{"formula": "C2 Si1 Ti1", "sg": "#156", "xc": "MACE-MPA-0 (machine-learned potential)", "modulus of rigidity (Hill average) [GPa]": 73.08, "Young's modulus (Voigt–Reuss–Hill average) [GPa]": 191.9, "C11 [GPa]": 297.9, "C12 [GPa]": 131.0, "C13 [GPa]": 92.62, "C33 [GPa]": 313.1}
{"formula": "ordered Ga0.125Al0.875P", "sg": "#6", "xc": "r2SCAN meta-GGA", "electron effective mass m* [m₀]": 0.33}
{"formula": "SnSiO4", "sg": "P21", "xc": "GGA-PBEsol", "E_f [eV/atom]": -2.11}
{"formula": "Ba2 O6 Sn1 Zr1", "sg": "#123", "xc": "mBJ", "electron effective mass m* [m₀]": 0.35}
{"formula": "As2 Ga3 P1", "sg": "#156", "xc": "TPSS", "remark": "doubtful: it includes the strain energy of another functional's geometry", "E_f [eV/atom]": -0.35}
{"formula": "ordered Hf0.25Ti0.75O2", "sg": "#12", "case": "under +1.5% shear between [100] and [010]", "xc": "optB88-vdW", "computed E_g [eV]": 1.88}
{"formula": "Cu1 Ga1 S2", "sg": "#156", "case": "ε_biax = -1% in the (10-10) plane", "xc": "PET-OMAD-S (machine-learned potential)", "volume [Å3/atom]": 18.3, "measured": "unstrained Cu1 Ga1 S2 (I-42d): volume = 18.75 Å³/atom (diffraction)"}
{"formula": "Nb1 Re1 S6 W1", "case": "isolated sheet, uniaxially strained in-plane by -0.5%, normal to a shortest lattice vector", "xc": "GGA-PBE", "a-axis lattice constant [Å]": 3.211, "cell length b [Å]": 16.57, "average nearest-neighbor distance [Å]": 2.409, "vertical distance between the top and bottom atoms [Å]": 3.215, "shortest center-to-vertex distance in the Nb coordination polyhedron [Å]": 2.453, "d_max from Nb to its first coordination shell [Å]": 2.463}
{"formula": "L12 ZrAl3", "sg": "Pm-3m", "xc": "GGA-PBE", "mass per unit volume [g/cm³]": 4.135, "average nearest-neighbor distance [Å]": 2.902, "a-axis lattice constant [Å]": 4.104, "mean distance between the zirconium site and the 12 closest atoms [Å]": 2.902, "measured": "a = 4.05 Å (L1_2, precipitate in Al-Li alloys); ZrAl3 (tetragonal, I4/mmm): density = 4.1 g/cm³"}
{"formula": "CsCl-type CsI", "sg": "Pm-3m", "xc": "AM05", "remark": "without LO-TO splitting", "highest phonon wavenumber at q = 0 (without LO–TO splitting) [cm-1]": 47, "measured": "highest zone-centre phonon = 63.7 cm⁻¹ (give or take 1.7)"}
{"formula": "B2 AlPt", "xc": "EAM (force field)", "volume [Å3/atom]": 15.4}
{"formula": "ordered In0.5Al0.5Sb", "sg": "#156", "case": "ε_[11-20] = +0.75%, uniaxial", "xc": "PET-MAD-S 1.6 (machine-learned potential)", "energy relative to the unstrained structure [meV/atom]": 0.347, "tension-positive uniaxial stress [GPa]": 0.479}
{"formula": "Ge1 Se1", "case": "isolated sheet", "xc": "WC", "computed E_g [eV]": 0.88}
{"formula": "ScCu2InO4", "sg": "P2/m", "case": "-1% biaxial strain in the (001) plane", "xc": "GGA-PBE", "remark": "doubtful", "m_h* (harmonic average over directions) [m₀]": 3.700}
{"formula": "Ti3AlC2", "sg": "P63/mmc", "xc": "GGA-PBE", "a-axis lattice constant [Å]": 3.079, "cell parameter along the c axis [Å]": 18.66, "mass per unit volume [g/cm³]": 4.218, "average nearest-neighbor distance [Å]": 2.235, "measured": "a = 3.06, c = 18.66 Å (powder, X-ray diffraction), density = 4.25 g/cm³ (hexagonal)"}
{"formula": "Cd2 O1 S1", "sg": "#123", "case": "ε_biax = +1% in the (110) plane", "xc": "GGA-PBEsol", "volume [Å3/atom]": 16.6}
{"formula": "Mn1 O6 Sr2 W1", "sg": "#225", "case": "constrained to the Sr2CuWO6 lattice", "xc": "r2SCAN meta-GGA", "average nearest-neighbor distance [Å]": 2.102, "mean distance between the manganese site and the 6 closest atoms [Å]": 2.057}
{"formula": "La3 O6 Sc1", "sg": "#38", "xc": "GGA-PBE", "mass per unit volume [g/cm³]": 5.820, "average nearest-neighbor distance [Å]": 2.258, "a-axis lattice constant [Å]": 3.906, "cell length b [Å]": 9.472, "cell parameter along the c axis [Å]": 8.601, "mean distance between the scandium site and the 4 closest atoms [Å]": 2.032}
{"formula": "Al1 Cu2 In1 Se4", "sg": "#82", "case": "+3% [100] uniaxial strain, lateral dimensions fixed", "xc": "GGA-PBEsol", "remark": "doubtful: the gap is so narrow that the bands may be inverted", "m_h* (harmonic average over directions) [m₀]": 0.145}
{"formula": "MgTeO4", "sg": "Cmcm", "xc": "GGA-PBEsol", "B_0 [GPa]": 56}
{"formula": "Bi1 Fe1 O3", "sg": "#12", "xc": "revPBE", "remark": "not the ground state", "net spin moment [μ_B/atom]": 0.72, "measured": "Bi1 Fe1 O3 (perovskite): saturation moment per atom = 0.01 μB (in a saturating field, 5 K, weak ferromagnetism of canted antiferromagnet, epitaxial film, SQUID magnetometry)"}
{"formula": "Al1 In1 Te3", "sg": "#8", "xc": "optB88-vdW", "density of electronic states g(E) within roughly 0.2 eV on either side of the Fermi level [states/eV per atom]": 0.289}
{"formula": "ordered Ge1.5Si1.5N4", "sg": "#6", "case": "under an applied pressure of 4 GPa", "xc": "GGA-PBEsol", "electron effective mass m* [m₀]": 0.38}
{"formula": "O3 Pb1 Rb2", "sg": "#63", "xc": "GGA-PBE", "remark": "doubtful", "m_h* (harmonic average over directions) [m₀]": 2.382}
{"formula": "Nd2AlGaO6", "sg": "R-3", "case": "at 15 GPa", "xc": "GGA-PBE", "largest atomic spin magnetic moment [μB]": 2.822}
{"formula": "ordered In0.25Ga0.75Se", "sg": "#156", "xc": "r2SCAN+D3(BJ)", "remark": "doubtful: it includes the strain energy of another functional's geometry", "E_f [eV/atom]": -0.65}
{"formula": "Eu3 Ge2 Pd6", "sg": "#229", "xc": "PBE+U", "a-axis lattice constant [Å]": 9.719}
{"formula": "Br1 Ga1 S1", "sg": "#59", "xc": "WC", "computed minimum direct band gap [eV]": 1.386}
{"formula": "Ge1 Se1 Th1", "sg": "#139", "xc": "GGA-PBEsol", "remark": "doubtful", "density of electronic states g(E) within roughly 0.2 eV on either side of the Fermi level [states/eV per atom]": 0.194}
{"formula": "Ta5 W3", "sg": "#35", "case": "constrained to the W3Mo5 lattice", "xc": "DFT-LDA", "density of electronic states g(E) within roughly 0.2 eV on either side of the Fermi level [states/eV per atom]": 0.787}
{"formula": "Al4 C1 N3 Ti8", "sg": "#10", "case": "ε_biax = +2% in the (001) plane", "xc": "GGA-PBEsol", "remark": "doubtful: the average over energy may be far from the value at the Fermi level itself, and can even change the other way", "density of electronic states g(E) within roughly 0.4 eV on either side of the Fermi level [states/eV per atom]": 0.449}
{"formula": "AlB2-type MgB2", "sg": "P6/mmm", "xc": "GGA-PBEsol", "density of electronic states g(E) within roughly 0.2 eV on either side of the Fermi level [states/eV per atom]": 0.232, "average electron speed at the Fermi level [10⁵ m/s]": 8.448}